First-principles data

With PBE+U, we obtain for Mn2V2O7 (C2/m) a max. atomic spin moment ms of 4.381 Bohr magnetons. In the lab, Mn2V2O7 (alpha, triclinic, P-1) shows an ordered moment of 5.19 μB (single crystal, for Mn, 4 K, single-crystal neutron diffraction refinement).

With DFT (PBEsol), we obtain for Li18SbAs5 (P-62m) an average volume per atom of 16.6 Å³/atom.

Calculations on the Rh2CdPb3(110) surface (Fmm2) (10.0 Å thin film) with DFT (PBEsol) yield an electronic density of states near the Fermi level (within about 0.2 eV) of 0.709 states/eV per atom.

Calculations on CaMgCr4O8 (F-43m) with DFT (PBEsol) (remark: not the ground state) yield a magnetic moment per atom of 0.86 μB per atom.

With DFT (PBEsol), we obtain for 4H-Ag (P63/mmc) an average volume per atom of 16.7 Å³/atom. When it is measured, the volume is 18.04 Å³/atom (diffraction).

Calculations on a neutral Li vacancy (V_Li) (site 2 of 2) in Li3CrO4 (Pmn21) (supercell of 32 atoms) with DFT (PBEsol) yield a total spin magnetic moment of the cell of 2.997 Bohr magnetons and a max. atomic spin moment ms of 0.719 Bohr magnetons.

With DFT (PBEsol), we obtain for a P substitutional on S (P_S) (next to 6 Mo) in ZrMoCS (P-6m2) (P doping level: 12.5%) a lattice parameter a of 3.306 Å, a c-axis length of 11.58 Å, a mean distance between the dopant and its 6 nearest neighbours of 2.490 Å and a volumetric strain based on volume per atom of -0.179 %.

With hybrid DFT (HSE06), we obtain for a P substitutional on O (P_O) (5-fold site) in RbNaH2O2 (Pm) (+1% biaxial strain in the (001) plane (indexed on the ordered cell), 1 in 12) (remark: doubtful) a calculated largest energy gap near the Fermi level of 1.698 eV.

With RPBE, we obtain for a Sb substitutional on Te (Sb_Te) (site 1 of 2) in Cd5SSe2Te2 (R3m) (Sb doping level: 25%) (remark: doubtful) a total spin magnetic moment of the cell of 0.149 Bohr magnetons and a max. atomic spin moment ms of 0.114 Bohr magnetons.

Calculations on a neutral Te vacancy (V_Te) (3-fold site) in Sc2Te3 (R-3m) (supercell of 35 atoms) with PBE+D3(BJ) yield a mean outward displacement of first-shell atoms from the defect site of 0.209 Å and a largest displacement of a host atom of 0.210 Å.

With DFT-LDA, we obtain for the (111) surface of Cs2HfCl6 (Fm-3m) (17.9 Å film) a conduction band minimum below the vacuum level of 2.94 eV.

With DFT (PBEsol), we obtain for HfOS (P213) a lattice parameter a of 5.629 Å. In experiments on HfOS (P213), a = 5.682 Å (single crystal, X-ray diffraction).

With PET-MAD-S 1.6 (machine-learned potential), we obtain for Ge3Si5C4 (Pm) a ΔHf of 0.60 eV per atom.

Calculations on the (11-20) surface of La2Al2I (P63/mmc) (6.5 Å film) with DFT (PBEsol) yield a mean nearest-neighbour distance of 2.954 Å, a geometric slab thickness excluding atomic radii of 4.629 Å and a shortest interatomic distance d_min of 2.557 Å.

Calculations on Ag substituting for Pt in orthorhombic PtSi (Pnma) (25% Ag) with rev-vdW-DF2 yield an electronic density of states near the Fermi level (within about 0.4 eV) of 0.315 states/eV per atom.

Calculations on a neutral Ge vacancy (V_Ge) (site 1 of 5) in ordered Ge0.875Si0.125 (Pmm2) (+3% equibiaxial strain in (100) ∥ cubic {110}, supercell size: 32 atoms, μ at the Si-rich limit) with PET-OMAD-S (machine-learned potential) yield an E_form of 2.64 eV.

Calculations on ScBi2SbTe6 (Cm) with PBE+D3(BJ) yield a lattice parameter a of 7.393 Å, a lattice parameter b of 4.269 Å and a c-axis length of 20.35 Å.

Calculations on epsilon-MoO3 with GLLB-SC (remark: doubtful) yield a direction-averaged hole mass mh (harmonic mean) of 1.931 mₑ.

Calculations on the (110) surface of ZnTe (F-43m) (6.6 Å film) with WC yield an ionization energy of 5.29 eV. When it is measured, the ionisation energy is 5.76 eV ((110) face).

With PBE+D3(BJ), we obtain for a two-dimensional (2D) nanosheet of In2SbI (P63mc) (2L) (remark: doubtful) a conduction band minimum below the vacuum level of 3.91 eV.

Calculations on InGa3SbAs3 (Amm2) with DFT (PBE) yield a calculated E_gap of 0.00 eV.

Calculations on NaLiCo2O4 (C2/m) with DFT (PBE) yield a lattice parameter a of 10.05 Å, a lattice parameter b of 2.890 Å, a c-axis length of 5.019 Å, a ρ of 4.891 g/cm³, a mean nearest-neighbour distance of 1.999 Å and a lattice angle β of the conventional cell of 99.40 deg.

With DFT-LDA, we obtain for WMnAs (P4/nmm) a calculated E_gap of 0.00 eV.

Calculations on a Bi substitutional on Pb (Bi_Pb) in TaPbS2 (P63/mmc) (1-in-8 replacement) with DFT-LDA (remark: doubtful) yield a substitution energy E_sub of 0.26 eV.